Calculated properties

Q: What does BEEF-vdW give for cubic AuCaSrP [F-43m, #216]?
A: The E_form is -0.94 eV/atom.

Q: What does mBEEF give for rhombohedral AlPdO2 [R-3m, #166]?
A: The calculated bandgap is 0.00 eV.

Q: What does HSE06 give for monoclinic Hf2Al2O7 [C2/m, #12]?
A: The lowest zone-centre optic mode frequency (negative when imaginary) is -78.61 cm-1.

Q: What does r2SCAN give for orthorhombic tellurium dioxide [Fdd2, #43] (+2% strain along the [010] axis, no transverse cell relaxation) (remark: doubtful: two programs disagree under PBEsol)?
A: The calculated bandgap is 3.46 eV.
In experiments on unstrained TeO2 (amorphous), the optical gap is 3.79 eV (UV optical absorption).

Task: estimate the SevenNet-l3i5 (machine-learned potential) result for ScInSe2 [R3m].
Answer: elastic stiffness coefficient c44 7.52 GPa, isotropic Poisson ratio (VRH) 0.332, polycrystalline P-wave velocity 3.068 km/s, transverse acoustic velocity v_T in polycrystalline form 1.540 km/s and Debye temperature from elastic constants 173.5 K

Task: estimate the PBEsol result for orthorhombic GeSi5C6 [Pmm2, #25] (remark: without LO-TO splitting).
Answer: top zone-centre optical mode 893 cm-1

Task: estimate the DD-RSH-CAM result for hexagonal lead(II) oxide [P63mc, #186].
Answer: calculated minimum direct energy gap 3.330 eV
In the lab, PbO (P4/nmm) shows a smallest direct gap of 2.84 eV (300 K, optical absorption).

Task: estimate the PBEsol result for rhombohedral B2NAs [R3m, #160].
Answer: density of states within about 0.2 eV of the Fermi energy 0.069 states/eV per atom